DFT results

rutile-type FeF2 by r²SCAN+U => largest atomic moment 3.45 μB, magnetisation 0.00 T, lead of parallel spins over the best other order -19 meV per magnetic atom [expt.: ordered moment = 4.05 μB (rutile, powder, for Fe, neutron diffraction); FeF2 (amorphous): saturation moment per atom = 1.3 μB (film, approximate; saturated at high field, below 21 K, magnetization)]
monoclinic Cu3VO5 (C2/m, #12) by r²SCAN+U (remark: the magnetic order is undecided) => largest atomic moment 0.56 μB, magnetisation 0.00 T, size of the spin polarisation at Fermi level 0.00 %, lead of parallel spins over the best other order -3.8 meV per magnetic atom
triclinic Y2Co(SO4)2(TeO3)2 (P-1, #2) by r²SCAN+U (remark: the magnetic order is undecided) => largest atomic moment 2.61 μB, magnetisation 0.12 T, lead of parallel spins over the best other order -1 meV per magnetic atom
orthorhombic Mn2PdPt (Cmmm, #65) by r2SCAN => largest atomic moment 4.08 μB, magnetisation 0.00 T, size of the spin polarisation at Fermi level 0.00 %, lead of parallel spins over the best other order -181 meV per magnetic atom [expt.: Mn2PdPt (L1_0 (CuAu-I type), Pt/Pd disordered, P4/mmm): ordered moment = 4.093 μB (for Mn, 296 K, neutron powder diffraction)]
trigonal ZrTi2Fe2Rh3Sn3 (P3m1, #156) by r2SCAN => largest atomic moment 2.43 μB, lead of parallel spins over the best other order -121 meV per magnetic atom
full-Heusler Co2MnSb by r2SCAN => largest atomic moment 3.60 μB, magnetisation 1.31 T, size of the spin polarisation at Fermi level 100 %, lead of parallel spins over the best other order 210 meV per magnetic atom
tetragonal KMn4As3 (P4/mmm, #123) by r²SCAN+rVV10 => largest atomic moment 4.37 μB, magnetisation 1.21 T
Cr4Sb2P3 (Pmn21) by r²SCAN+rVV10 => largest atomic moment 3.18 μB, magnetisation 0.23 T, size of the spin polarisation at Fermi level 13 %, lead of parallel spins over the best other order -54 meV per magnetic atom
rhombohedral Er2Mn3Al (R-3m, #166) by r2SCAN (remark: 4f moments left out) => largest atomic moment 3.80 μB, magnetisation 0.00 T, size of the spin polarisation at Fermi level 0.00 %, lead of parallel spins over the best other order -149 meV per magnetic atom
orthorhombic CuPd2F6 (Pbca, #61) by r2SCAN => largest atomic moment 1.36 μB, magnetisation 0.00 T, lead of parallel spins over the best other order -64 meV per magnetic atom
Sc2TaS5 (P-1) by r²SCAN+rVV10 => largest atomic moment 0.28 μB, magnetisation 0.00 T, size of the spin polarisation at Fermi level 0.00 %, lead of parallel spins over the best other order -7 meV per magnetic atom
FePdPt (I4mm) by r2SCAN => largest atomic moment 3.35 μB, magnetisation 1.06 T, size of the spin polarisation at Fermi level 49 %, lead of parallel spins over the best other order 26 meV per magnetic atom
Ag2Zn2O5 (P1) by r2SCAN => largest atomic moment 0.57 μB, magnetisation 0.00 T, size of the spin polarisation at Fermi level 0.00 %
triclinic Co2Zr2TaN5 (P-1, #2) by r2SCAN => largest atomic moment 2.08 μB, magnetisation 0.02 T, size of the spin polarisation at Fermi level 12 %
orthorhombic Ti2O3 (Immm, #71) by r²SCAN+U => largest atomic moment 0.64 μB, magnetisation 0.00 T
Li9Fe6V(PO4)8 (Pm) by r²SCAN+U (remark: the magnetic order is undecided) => largest atomic moment 3.46 μB, magnetisation 0.04 T, lead of parallel spins over the best other order -10 meV per magnetic atom